Nb$_3$Sn [Pm-3m], -0.5% biaxial strain in the (111) plane by SevenNet-l3i5 (machine-learned potential) => cell volume per atom 19 Å^3/atom; vs lab value: unstrained Nb3Sn (Pm-3n): volume 18.49 Å³/atom (diffraction)
Co5N8 [F-43m], on the lattice of Co5O8 by optB88-vdW => net spin moment 0.1 μ_B/atom
InAuPdSb [F-43m] by PET-OMat-S (machine-learned potential) => lowest optical phonon frequency at Γ (imaginary shown as negative) -30.89 cm^-1
hcp Ir [P6$_3$/mmc], at 10 GPa by GGA-PBEsol (remark: without LO-TO splitting) => highest Γ-point phonon frequency 228 cm^-1
Mg6SnZnSe8 [C2/m], -3% biaxial strain in the (001) plane by MACE-MPA-0 (machine-learned potential) => total energy per atom referenced to zero strain 14.92 meV atom⁻¹, direction-averaged in-plane stress σ$_{ip}$ (positive for tension) -3.846 GPa
rock-salt TaC [Fm-3m] by GGA-PBE (remark: without LO-TO splitting) => highest Γ-point phonon frequency 544 cm^-1
Ta$_3$VSe$_{16}$I$_2$ [F222] by PET-OMat-S (machine-learned potential) => lowest optical phonon frequency at Γ (imaginary shown as negative) 33.11 cm^-1
Sr$_2$ZrRuO$_6$ [I4/m], +2% biaxial strain in the (001) plane by GGA-PBEsol => density of electronic states g(E) within roughly 0.2 eV on either side of the Fermi level 0.263 states/eV per atom, DOS spin polarization near E$_F$ -92.90 %, max. atomic spin moment m$_s$ 1.054 Bohr magnetons, total energy per atom referenced to zero strain 10.01 meV atom⁻¹, direction-averaged in-plane stress σ$_{ip}$ (positive for tension) 6.288 GPa
Zn$_4$Sn$_2$SiGeN$_8$ [P1], -2% biaxial strain in the (001) plane by SevenNet-0 (machine-learned potential) => cell volume per atom 12 Å^3/atom
MgZnSe2 [R3m], +0.75% biaxial strain in the (0001) plane by LDA => strain perpendicular to the (0001) plane -0.565 %
B2 TaMo, +3.6% shear strain between [001] and [110] by rSCAN (remark: doubtful) => total energy per atom referenced to zero strain 3.544 meV atom⁻¹
cubic PbTiO3 [Pm-3m], started as Pm-3m by r²SCAN (remark: doubtful: it includes the strain energy of another functional's geometry) => formation energy from the elements -2.6 eV per atom; vs lab value: PbTiO3 (macedonite, P4mm): formation enthalpy -1198.7 kJ/mol (298.15 K)
Pt$_2$GeSi [Pm], at 4 GPa by GGA-PBEsol => density of electronic states g(E) within roughly 0.4 eV on either side of the Fermi level 0.251 states/eV per atom
Ba$_2$RuTaO$_6$ [P4/mmm], +1% biaxial strain in the (001) plane by HSE => net spin moment 0.1 μ_B/atom
SnGe [Imm2], +1.2% biaxial strain in the (100) plane by GGA-PBEsol => calculated bandgap 0.0 eV
MgCdSSe [Pmm2], +0.5% uniaxial strain along [010] by CHGNet 0.3.0 (machine-learned potential) => cell volume per atom 27 Å^3/atom
trigonal Te, -2% uniaxial strain along [11-20] by PBE+D3(BJ) (remark: without LO-TO splitting) => highest Γ-point phonon frequency 127 cm^-1; vs lab value: unstrained Te (P3221): highest zone-centre phonon 142 cm⁻¹ (Raman)
ZnLa$_2$P$_2$Te [P-6m2], +1.5% biaxial strain in the (0001) plane, other dimensions held by GGA-PBE (remark: without LO-TO splitting) => highest Γ-point phonon frequency 407 cm^-1
Pt3PdSi4 [Pm], +1% biaxial strain in the (010) plane by GGA-PBEsol => a-axis lattice constant 5.631 Å, b-axis lattice constant 3.524 Å, lattice parameter c 6.018 Å, crystal density 11.18 g/cm3, mean nearest-neighbour (NN) spacing 2.431 Å, shortest Pd–X distance (X in the first shell) 2.435 Å
rhombohedral BiFeO$_3$, +0.5% uniaxial strain along [11-20] by MACE-MPA-0 (machine-learned potential) (remark: not the ground state) => cell volume per atom 13 Å^3/atom; vs lab value: unstrained BiFeO3 (R3c): volume 12.40 Å³/atom (10 K, diffraction)
Ba$_2$PbZr$_3$O$_9$ [P4/mmm], at 5 GPa by PET-MAD-S 1.6 (machine-learned potential) => cell volume per atom 14 Å^3/atom
Mn4Ni3Pd [Im-3m], at 8 GPa by GGA-PBEsol => net spin moment 0.0 μ_B/atom
Na2MgC2O6 [R-3], at 7.5 GPa by r²SCAN => lowest optical phonon frequency at Γ (imaginary shown as negative) 139.1 cm^-1, average ε$_∞$ 2.465, directionally averaged long-wavelength refractive index 1.570, birefringence n$_∥$ − n$_⊥$ relative to the optic axis -0.150; vs lab value: Na2MgC2O6 (R-3) at ambient pressure: refractive index 1.605 (at 589 nm, in the basal plane)
AlFeP2S6, two-dimensional (2D) nanosheet by RPBE+U => net spin moment 0.3 μ_B/atom
C54-TiSi$_2$, +2.4% uniaxial strain along [010] by GGA-PBE => a-axis lattice constant 4.796 Å, b-axis lattice constant 8.460 Å, lattice parameter c 8.553 Å, crystal density 3.983 g/cm3, mean nearest-neighbour (NN) spacing 2.543 Å, shortest Si–X distance (X in the first shell) 2.534 Å; vs lab value: TiSi2 (Fddd): a = 4.8, b = 8.268, c = 8.552 Å (diffraction, on the paper's own axes); unstrained TiSi2 (Fddd): density 4 g/cm³ (300 K)
CrB-type ZrAl by LDA (remark: doubtful: it includes the strain energy of another functional's geometry) => formation energy from the elements -0.5 eV per atom; vs lab value: formation enthalpy -106 kJ/mol (Knudsen effusion)
Li8WO6 [R-3] by GGA-PBEsol => cell volume per atom 8 Å^3/atom
rock-salt LiI by MACE-MPA-0 (machine-learned potential) => cell volume per atom 28 Å^3/atom; vs lab value: volume 27.00 Å³/atom (diffraction)
Hg$_6$S$_2$Se$_3$Te [P3m1] by PET-MAD-S 1.6 (machine-learned potential) => G$_H$ 13.54 GPa, VRH-averaged elastic modulus E 37.03 GPa, elastic stiffness coefficient c$_{11}$ 64.88 GPa, elastic stiffness coefficient c$_{12}$ 39.33 GPa, elastic stiffness coefficient c$_{13}$ 32.96 GPa, elastic stiffness coefficient c$_{33}$ 80.08 GPa
TiSiC$_2$ [P3m1], +3% biaxial strain in the (0001) plane by MACE-MPA-0+D3(BJ) (machine-learned potential) => cell volume per atom 12 Å^3/atom
LaIrSi$_3$ [I4mm] by SevenNet-0 (machine-learned potential) => formation energy from the elements -0.9 eV per atom
CsCl-type CsI by LDA (VWN) => calculated bandgap 3.3 eV; vs lab value: band gap 6.3 eV (B2 (CsCl-type))